DFT results

With GGA-PBEsol, we obtain for CaF2-type nickel disilicide (8 GPa) an electronic density of states near the Fermi level (within about 0.2 eV) of 0.290 states/eV per atom and a mean Fermi velocity ⟨v_F⟩ of 6.346 10⁵ m/s.

Calculations on monoclinic TiMoRu3Co3 [Pm, #6] with SevenNet-l3i5 (machine-learned potential) yield a lowest optical-branch frequency at the BZ center (negative for an imaginary mode) of 64.68 cm^-1.

With MACE-MPA-0 (machine-learned potential), we obtain for tetragonal TiCoPtAl [P4mm, #99] (remark: without LO-TO splitting) an ω_max(Γ) of 344 cm^-1.

Calculations on a two-dimensional (2D) nanosheet of Sc2Se2Te with CHGNet 0.3.0 (machine-learned potential) yield a lowest optical-branch frequency at the BZ center (negative for an imaginary mode) of 47.47 cm^-1.

With Tersoff (force field), we obtain for high quartz (silicon(IV) oxide) (uniaxially strained by +1.5% along [1-100]) an E_strained − E_unstrained of 0.868 meV/atom and a σ (uniaxial, tension positive) of 1.321 GPa.

Calculations on orthorhombic CaTiO3 [Pnma] (+0.5% uniaxial strain along [001]) with GGA-PBEsol yield a lattice constant a of 5.422 Å, a unit cell dimension b of 7.576 Å, a c-axis length of 5.357 Å, a D_calc of 4.103 g/cc, a ⟨d_NN⟩ of 2.024 Å and a smallest first-neighbour distance of calcium of 2.325 Å. Experimentally, CaTiO3 (perovskite, Pnma) has a = 3.79 Å (pseudocubic cell, on the paper's own axes). Experimentally, unstrained CaTiO3 (perovskite, Pnma) has a density of 4.01 g/cm³ (from specific gravity).

Calculations on Pb2ZrNbO6 [P4/mmm] (-0.75% uniaxial strain along [001]) with GGA-PBE yield a volume per atom of 14.1 Å³/atom.

With MACE-MPA-0 (machine-learned potential), we obtain for KLuZr2O6 [Pmm2] a formation energy per atom of -3.26 eV atom⁻¹.

With PBE+D3(BJ), we obtain for trigonal TaWS2Se2 [P3m1, #156] ((0001)-plane biaxial strain: -1.2%) a volume per atom of 18.9 Å³/atom.

With PET-OMAD-S (machine-learned potential), we obtain for cubic caesium lead chloride a volume per atom of 35.4 Å³/atom. Experiment gives it a volume of 35.22 Å³/atom (diffraction).

With LAK, we obtain for A15 Ti3Ir [Pm-3n] (-3% biaxial strain in the (111) plane) a volume per atom of 15.8 Å³/atom. When unstrained Ti3Ir (Pm-3n) is measured, the volume is 15.71 Å³/atom (diffraction).

Calculations on orthorhombic AgAlOSe [Pmm2, #25] with MACE-MPA-0 (machine-learned potential) (remark: doubtful: it includes the strain energy of another functional's geometry) yield a formation energy per atom of -0.94 eV atom⁻¹.

Calculations on tetragonal Ba2CuWO6 [I4/mmm, #139] with PET-OMat-S (machine-learned potential) yield a volume per atom of 14.0 Å³/atom. Experiment gives Ba2CuWO6 (I4/m) a volume of 13.37 Å³/atom (diffraction).

With GGA-PBEsol, we obtain for rock-salt PbSe [Fm-3m] a volume per atom of 29.6 Å³/atom. Experiment gives it a volume of 28.71 Å³/atom (diffraction).

Calculations on rhombohedral Zr2NiCo3 [R-3m, #166] with GGA-PBE yield a calculated VBM–CBM gap of 0.00 eV.

With RPBE, we obtain for hexagonal Cu6GaBi [P-6m2, #187] ((0001)-plane biaxial strain: -1%) an electronic density of states near the Fermi level (within about 0.2 eV) of 0.309 states/eV per atom.